Simulation summary

With DFT (PBE), we obtain for YScSi2O7 in C2 (remark: without LO-TO splitting) a highest-frequency Γ mode without LO–TO splitting of 1026 cm^-1. With SevenNet-0 (machine-learned potential), we obtain for ZrW2TiSi4 in Pmm2 (remark: without LO-TO splitting) a highest-frequency Γ mode without LO–TO splitting of 435 cm^-1. With SevenNet-0 (machine-learned potential), we obtain for tetragonal YAuAs₂ in P4/nmm (remark: without LO-TO splitting) a highest-frequency Γ mode without LO–TO splitting of 147 cm^-1. With PBE+D3(BJ), we obtain for rhombohedral BiPSeTe₂ in R3m (remark: without LO-TO splitting) a highest-frequency Γ mode without LO–TO splitting of 263 cm^-1. Calculations on rhombohedral InBNP in R3m with PET-OMat-S (machine-learned potential) (remark: without LO-TO splitting) yield a highest-frequency Γ mode without LO–TO splitting of 947 cm^-1. Calculations on monoclinic Li₂TaNbO₆ in C2 with SevenNet-0 (machine-learned potential) (remark: without LO-TO splitting) yield a highest-frequency Γ mode without LO–TO splitting of 732 cm^-1. Calculations on Cu2CdSnO4 in C2/m with MACE-MPA-0 (machine-learned potential) (remark: without LO-TO splitting) yield a highest-frequency Γ mode without LO–TO splitting of 586 cm^-1. Calculations on Pt3RuGe2Si2 in Pm with MACE-MPA-0 (machine-learned potential) (remark: without LO-TO splitting) yield a highest-frequency Γ mode without LO–TO splitting of 354 cm^-1. With MACE-MPA-0 (machine-learned potential), we obtain for tetragonal BaSnO₂Se in P4/mmm (remark: without LO-TO splitting) a highest-frequency Γ mode without LO–TO splitting of 321 cm^-1. With CHGNet 0.3.0 (machine-learned potential), we obtain for rhombohedral Al₂AsSb in R3m (remark: without LO-TO splitting) a highest-frequency Γ mode without LO–TO splitting of 265 cm^-1. With PET-MAD-S 1.6+D3(BJ) (machine-learned potential), we obtain for tetragonal YSc₂InN₄ in I4/mmm ([110]–[001] shear strain: +4.5%) (remark: without LO-TO splitting) a highest-frequency Γ mode without LO–TO splitting of 539 cm^-1. With DFT (PBEsol), we obtain for AlB2-type VB2 in P6/mmm (+1.6% uniaxial strain along [1-100], other dimensions held) (remark: without LO-TO splitting) a highest-frequency Γ mode without LO–TO splitting of 923 cm^-1. Calculations on B2 TiZn ((001) in-plane biaxial strain of +1.6%) with WC (remark: without LO-TO splitting) yield a highest-frequency Γ mode without LO–TO splitting of 235 cm^-1. With PET-OMat-S+D3(BJ) (machine-learned potential), we obtain for monoclinic AlB₂N₂P in Cm (remark: without LO-TO splitting) a highest-frequency Γ mode without LO–TO splitting of 1394 cm^-1. Calculations on BaHfS3 in P63/mmc with DFT (PBE) (remark: without LO-TO splitting) yield a highest-frequency Γ mode without LO–TO splitting of 362 cm^-1. With DFT (PBEsol), we obtain for monoclinic In₅AlP₄As₂ in Cm (remark: without LO-TO splitting) a highest-frequency Γ mode without LO–TO splitting of 395 cm^-1. Calculations on hexagonal AlZn in P6̄m2 with DFT (PBE) (remark: without LO-TO splitting) yield a highest-frequency Γ mode without LO–TO splitting of 212 cm^-1. Calculations on GeSi3 in R3m with PET-OMAD-S (machine-learned potential) (remark: without LO-TO splitting) yield a highest-frequency Γ mode without LO–TO splitting of 488 cm^-1. Experimentally, Si0.75Ge0.25 (diamond-type random alloy, Fd-3m) has a highest zone-centre phonon of 502 cm⁻¹ (film, 300 K, Raman scattering). With rigid-ion Morse (force field), we obtain for Sr2ZrTiO6 in P4/mmm (at 15 GPa) (remark: without LO-TO splitting) a highest-frequency Γ mode without LO–TO splitting of 1102 cm^-1. Calculations on InGaN2 in P3m1 (at 6 GPa) with GFN1-xTB (tight binding) (remark: without LO-TO splitting) yield a highest-frequency Γ mode without LO–TO splitting of 510 cm^-1. Calculations on zinc-blende GaAs in F-43m (-2% biaxial strain in the (001) plane) with GFN1-xTB (tight binding) (remark: without LO-TO splitting) yield a highest-frequency Γ mode without LO–TO splitting of 222 cm^-1. When unstrained GaAs (F-43m) is measured, the highest zone-centre phonon is 269 cm⁻¹ (far-infrared ellipsometry). Calculations on tetragonal TlCuTiN₂ in P4̄m2 with PET-OMat-S (machine-learned potential) (remark: without LO-TO splitting) yield a highest-frequency Γ mode without LO–TO splitting of 494 cm^-1. Calculations on zinc-blende CuCl in F-43m (+4.5% uniaxial strain along [110]) with PET-OMAD-S+D3(BJ) (machine-learned potential) (remark: without LO-TO splitting) yield a highest-frequency Γ mode without LO–TO splitting of 204 cm^-1. As measured, unstrained CuCl (F-43m) has a highest zone-centre phonon of 166 cm⁻¹ (4.2 K, inelastic neutron scattering). Calculations on trigonal LaYTe₃ in P3m1 with DFT (PBEsol) (remark: without LO-TO splitting) yield a highest-frequency Γ mode without LO–TO splitting of 157 cm^-1. Calculations on hexagonal MgZnO₂ in P6̄m2 ((101̄0) in-plane biaxial strain of -1.5%) with DFT (PBEsol) (remark: without LO-TO splitting) yield a highest-frequency Γ mode without LO–TO splitting of 511 cm^-1. With DFT (r2SCAN), we obtain for rock-salt cesium bromide in Fm3̄m (remark: without LO-TO splitting) a highest-frequency Γ mode without LO–TO splitting of 74 cm^-1. As measured, CsBr (Pm-3m) has a highest zone-centre phonon of 76.39 cm⁻¹ (measured phonon dispersion). Calculations on tetragonal Al₂MoO₆ in P4₂/mnm with DFT (PBE) (remark: without LO-TO splitting) yield a highest-frequency Γ mode without LO–TO splitting of 829 cm^-1. With DFT (PBEsol), we obtain for trigonal copper aluminum ditelluride in P3m1 ((0001) in-plane biaxial strain of -3%) (remark: without LO-TO splitting) a highest-frequency Γ mode without LO–TO splitting of 369 cm^-1. Calculations on orthorhombic GaAlAsSb in Pmm2 with MACE-MPA-0 (machine-learned potential) (remark: without LO-TO splitting) yield a highest-frequency Γ mode without LO–TO splitting of 307 cm^-1. With DFT (PBE), we obtain for WMo2 in Fmmm (+0.75% biaxial strain in the (001) plane) (remark: without LO-TO splitting) a highest-frequency Γ mode without LO–TO splitting of 232 cm^-1. With DFT (LDA), we obtain for CdI2-type magnesium bromide in P3̄m1 ((0001) in-plane biaxial strain of -0.5%) (remark: doubtful; without LO-TO splitting) a highest-frequency Γ mode without LO–TO splitting of 321 cm^-1. With MACE-MPA-0 (machine-learned potential), we obtain for monoclinic TiTaNi₂Si₄ in P2/m (remark: without LO-TO splitting) a highest-frequency Γ mode without LO–TO splitting of 382 cm^-1.